Calculated properties

RuNi [P4/mmm], (110) surface, 16.5 Å film by PBEsol -> work function φ 5.00 eV
InGaAlSb3 [P3m1], (11-20) surface, 4.4 Å film by HSE06 -> ionization potential 5.34 eV
Cu3BiS3 [P212121] by PBE -> computed widest band gap in the vicinity of the Fermi level 0.666 eV, computed gap between the highest occupied and lowest unoccupied levels 0.666 eV [experiment: optical gap = 1.4 eV (direct forbidden Tauc fit, optical absorption)]
Hf2S2TeSe [P3m1, no. 156], neutral S vacancy defect (Vac(S)) (site 4 of 4), 36 atoms per supercell by PBE+D3(BJ) -> average outward relaxation of the first-neighbor shell around the defect 0.315 Å, greatest distance moved by any host atom 0.334 Å
Cs3P2Cl9 [P-3m1] by r2SCAN -> unit-cell edge length a 7.405 Å, lattice constant c 8.881 Å
BAlN2 [P-4m2, no. 115], Si atom occupying an Al lattice site (Si(Al)), (001) biaxial strain ε_∥ = -1% (ordered-cell indexing), 1 of 8 sublattice sites by PBE -> computed widest band gap in the vicinity of the Fermi level 3.079 eV, computed gap between the highest occupied and lowest unoccupied levels 0.000 eV
Hf2SnS6, 2D form by RPBE -> electron affinity (EA) 5.28 eV
WRuN [P4/nmm], (100) surface, 4.2 Å film by PBE -> computed bandgap energy 0.00 eV
ordered In0.25Ga0.75Te [P3m1, no. 156], Fe atom occupying a Ga lattice site (Fe(Ga)) (site 1 of 3), on 1 of 12 sublattice sites by PBE+D3(BJ) -> unit-cell edge length a 4.144 Å, lattice constant c 16.45 Å, avg. dopant–NN distance (4 neighbors) 2.559 Å, per-atom volume change ΔV/V_0 -1.241 %
TiSiO4 [Cmmm] by LDA -> bulk modulus B_0 275 GPa
ZrTiN2Cl2 [P2/m, no. 10] by LDA -> computed E_g^dir 1.518 eV
Co2CrSi [Fm-3m], (110) surface, 4.0 Å film by BLYP -> magnetic moment 0.63 μ_B/atom
Ga2Al3As4Sb [R3m] by PET-MAD-S 1.6 (machine-learned potential) -> bulk modulus B_0 64 GPa
1T-PtSe2 [P-3m1] by optB88-vdW -> density of states within about 0.2 eV of the Fermi energy 0.237 states/eV per atom, Fermi-surface average of v_F 3.690 10⁵ m/s
Ag5W3 [Im-3m, no. 229] by PBE -> atomic volume 16.9 Å3/atom
Ge5Si [Imm2] by r2SCAN -> ΔH_f 0.01 eV atom⁻¹
Al2B2As3Sb [Cm] by PBEsol -> bulk modulus B_0 64 GPa
wurtzite GaAs [P63mc], (10-10) surface, 3.5 Å film by LDA -> computed E_g^dir 1.885 eV [experiment: bulk GaAs (F-43m): band gap = 1.4 eV (300 K)]
(010) silver sulfide surface [Cmcm, no. 63], 13.9 Å thick layer by HSE06@PBE -> computed E_g^dir 2.442 eV [experiment: bulk Ag2S (monoclinic, P21/c): band gap = 1.0 eV]
Sn3ZnO4 [I4mm, no. 107], 2D form, thickness of 2 layers by PBE0@PBE (remark: doubtful) -> electron affinity (EA) 3.00 eV
Hf2GeSiO8 [I-4, no. 82] by PBEsol -> unit-cell edge length a 4.788 Å, lattice constant c 10.44 Å
calcite-type indium borate [R-3c, no. 167], N atom occupying an O lattice site (N(O)), 16.7% N doping by r2SCAN -> total magnetization of the cell 1 μB
ordered MoS1.5Se0.5 [Pmn21, no. 31], neutral S vacancy defect (Vac(S)) (site 2 of 3), 24 atoms per supercell by HSE06 -> computed widest band gap in the vicinity of the Fermi level 0.554 eV, computed gap between the highest occupied and lowest unoccupied levels 0.554 eV [experiment: MoS1.5Se0.5 (alloy, P63/mmc): optical gap = 1.79 eV (1 layer, photoluminescence)]
(110) Zr2OsCu surface [P4/mmm, no. 123], 9.2 Å thick layer by PBEsol (remark: doubtful: it includes the strain energy of another functional's geometry) -> γ_surf 1.86 J/m²